Simulation summary

Experiment gives NaSbS2 (C2/c) an optical gap of 1.73 eV (at room temperature, by diffuse reflectance, on a powder). G0W0 with the Wannier-Mott model (from r2SCAN) gives alpha-NaSbS₂ (remark: with the binding by the Wannier-Mott model) a calculated optical gap E_opt from G_0W_0 plus the Bethe-Salpeter equation of 1.75 eV.
HSE06 gives Ge(NH₃)Br₂ in Cm a calculated energy band gap of 3.57 eV.